Formula	Symmetry	Case	Theory	Remark	Result	measured
TiMo2Ru3	P4/mmm	-	PBEsol	-	volume 14.3 Å³ per atom	-
MgCd₂Zn₃Te₆	Cm, No. 8	-	r²SCAN	-	volume 31.6 Å³ per atom	-
InGa3P3As	R3m	-1.5% biaxial strain in the (0001) plane	PBEsol	without LO-TO splitting	top optical phonon 367 cm⁻¹	-
CaPb₂Te₃	Immm, No. 71	-	LDA	-	volume 31.7 Å³ per atom	-
MgHfIrZn	F-43m	-	PBEsol	-	bulk modulus 145 GPa	-
MnAlSi	I4mm, No. 107	-	LDA (VWN)	doubtful	hole mass (harmonic mean over directions) 1.067 m_e	-
HfTaC2	Pmmn	-	PBEsol	-	resistivity at 300 K 16.9 μΩ cm	-
GdAuF6	R-3	-	PBEsol	-	bulk modulus 7 GPa	-
Ti2NbPt	Fm-3m	-	optB86b-vdW	-	volume 15.8 Å³ per atom	-
BaZn₃Al	I4mm, No. 107	-	optPBE-vdW	-	density of states within about 0.2 eV of the Fermi level 0.615 states/eV per atom	-
Na₃InI₂Cl₄	P1̄, No. 2	(001) in-plane biaxial strain of +3%, no out-of-plane cell relaxation	PBEsol	-	energy relative to the unstrained cell 5.916 meV/atom; mean in-plane stress, positive in tension 0.991 GPa	-
WPt₃Zn₂	P4/mmm, No. 123	-	r²SCAN	-	density 17.09 g/cm³; mean distance to the nearest neighbour 2.705 Å; lattice constant a 2.789 Å; lattice constant c 11.24 Å; mean distance from the W site to its 12 nearest neighbours 2.769 Å	-
Mg₂Cd₂HgSe₅	Imm2, No. 44	-	r²SCAN	-	lowest optical phonon at the zone centre (negative if imaginary) 25.06 cm⁻¹; mean electronic relative permittivity 5.953; long-wavelength refractive index (mean over directions) 2.440	-
HgZn₃Se₃Te	P3m1, No. 156	-	PBEsol	-	elastic constant C44 17.00 GPa; Poisson's ratio (Hill average) 0.334; longitudinal speed of sound in a polycrystal 3.625 km/s; transverse speed of sound in a polycrystal 1.809 km/s; elastic Debye temperature 206.2 K	-
CsInS₂	I4̄m2, No. 119	-	r²SCAN	doubtful	hole mass (harmonic mean over directions) 1.388 m_e	-
KYS2	R-3m	-	PBEsol	-	volume 25.0 Å³ per atom	volume 25.54 Å³/atom (293 K, diffraction)
HgSbAs	P3m1	-	HSE06	-	lowest optical phonon at the zone centre (negative if imaginary) 41.54 cm⁻¹	-
Ga₅P₃Sb₂	R3m, No. 160	+1.6% [112̄0] uniaxial strain	HISS	-	computed band gap 0.68 eV	-
SrP	P6̄m2, No. 187	-	PBEsol	-	density 3.574 g/cm³; mean distance to the nearest neighbour 2.724 Å; lattice constant a 4.708 Å; lattice constant c 5.740 Å; mean distance from the Sr site to its 6 nearest neighbours 3.082 Å	-
MgPd5	Cmmm	-	r²SCAN	-	density of states within about 0.2 eV of the Fermi level 0.963 states/eV per atom	-
In5AlSb4As2	P3m1	-	PET-MAD-S 1.6 (machine-learned potential)	-	lowest optical phonon at the zone centre (negative if imaginary) 23.46 cm⁻¹	-
In₅GaSe₆	Cm, No. 8	-	r2SCAN+D3(BJ)	-	hole mass (harmonic mean over directions) 0.576 m_e; highest zone-centre vibration of the computed cell 260.9 cm⁻¹; energy of mixing from GaSe and InSe in the C2/m structure 5.122 meV/atom	-
Pt2S2SeTe	Pm	+2.25% shear strain between [010] and [100]	r2SCAN+D3(BJ)	without LO-TO splitting	top optical phonon 308 cm⁻¹	-
CeIrCoO₆	P312, No. 149	-	MACE-MPA-0 (machine-learned potential)	-	bulk modulus 147 GPa	-
Sr₂Zn₃NiSi₄N₂	C222, No. 21	-	LDA	doubtful: it includes the strain energy of another functional's geometry	energy of mixing from SrNi2Si2N and SrZn2Si2N in the I4/mmm structure -18.37 meV/atom	-
Li₂O (lithia)	Fm3̄m, No. 225	+4.5% [001] uniaxial strain	PET-OMAD-S (machine-learned potential)	-	volume 8.3 Å³ per atom	unstrained Li2O (Fm-3m): volume 8.18 Å³/atom (diffraction)
MnPd₂Cu	Fm3̄m, No. 225	-	PBEsol	-	density of states within about 0.2 eV of the Fermi level 0.263 states/eV per atom; mean Fermi velocity 6.411 10⁵ m/s; spin polarisation near the Fermi level 8.91 %; largest spin moment on one atom 3.885 μB	-
Cu₂Al₂Se₃S	C2, No. 5	-	SevenNet-0 (machine-learned potential)	-	bulk modulus 66 GPa	-
Ti₃Cr₂Si₂C₇	R3m, No. 160	-	SevenNet-l3i5 (machine-learned potential)	without LO-TO splitting	top optical phonon 819 cm⁻¹	-
TaTiCrRu	P4mm	-	MACE-MPA-0 (machine-learned potential)	without LO-TO splitting	top optical phonon 276 cm⁻¹	-
Cu₅ZnSe	P4/mmm, No. 123	with the lattice vectors of Ni₅ZnSe	HSEsol	-	computed band gap 0.00 eV	-
WMoS₃Se	P3m1, No. 156	under an applied pressure of 4 GPa	vdW-DF3-opt1	-	volume 17.2 Å³ per atom	-